Calculated properties

Crystal; Space group; measured; Method; Remark; Enthalpy of formation [eV atom⁻¹]
CoTa2O6; P4_2/mnm; -; HSE; -; -2.7
Tl2Hg3Se4; C2/c; -; HSE06, corrected for spin-orbit coupling; -; -0.3
Zn2In2S5; R3m; -; r²SCAN+rVV10; -; -0.8
RbBi2; Fd-3m; -; vdW-DF-cx; -; -0.4
olivine-type Cd2GeO4; Pnma; -; rVV10; -; -1.5
GdPd3; Pm-3m; formation enthalpy -319 kJ/mol (powder, direct synthesis calorimetry); PET-OMATPES (a learned potential that was trained on r²SCAN), at its own relaxed structure and not DFT's; -; -0.9
scheelite-type SrMoO4; -; formation enthalpy -1548 kJ/mol (powder, 298.15 K, solution calorimetry); BEEF-vdW; -; -2.6
K2Mo2O7; P-1; -; GGA-PBE; -; -2.1
GdCd4O(BO3)3; Cm; -; LDA; -; -2.3
Tl2Ba2CaCu2O8; I4/mmm; -; r²SCAN, corrected for spin-orbit coupling; -; -1.7
Co3S4; Fd-3m; formation enthalpy -359.2 kJ/mol (298 K); rVV10; -; -0.5
L12 CoPt3; -; -; revPBE+D3; -; 0.0
K2Au2SnS4; P-1; -; optB88-vdW; -; -0.8
wolframite InTaO4; P2/c; -; vdW-DF3-opt2; -; -2.5
ZnBr2; I4_1/acd; formation enthalpy -329.7 kJ/mol (tetragonal, 298 K); r²SCAN; -; -1.0
TlCuSe2; I-42d; formation enthalpy -98 kJ/mol (at 298 K, by electromotive force measurements); revPBE+D3; -; -0.1
beta-GeS2; P21/c; formation enthalpy -125 kJ/mol (at 298 K, by fluorine bomb calorimetry); r²SCAN; -; -0.4
rutile OsO2; -; formation enthalpy -70.4 kcal/mol (298 K); HSE06, corrected for spin-orbit coupling; -; -0.9
LuN; Fm-3m; formation enthalpy -72.2 kcal/mol, or -1.57 eV/atom (NaCl type); revPBE; -; -1.6
BaTe4O9; C2/c; -; r²SCAN, corrected for spin-orbit coupling; -; -1.4
cubic Nb3Sn; -; NbSn0.3333 (alloy, Pm-3n): formation enthalpy -21.59 kJ/mol, or -0.1678 eV/atom (298 K, Knudsen effusion mass spectrometry at high temperature); r²SCAN+D4; -; -0.2
Mg2Cu; Fddd; formation enthalpy -26.4 kJ/mol (powder, solution calorimetry in liquid tin); GGA-PBE; -; -0.1
cubic Laves phase HfZn2; -; -; AM05; -; -0.2
Ag8SnSe6; Pmn2_1; formation enthalpy -320 kJ/mol (from the EMF of concentration cells); optB88-vdW; it relaxed far from the starting structure; -0.1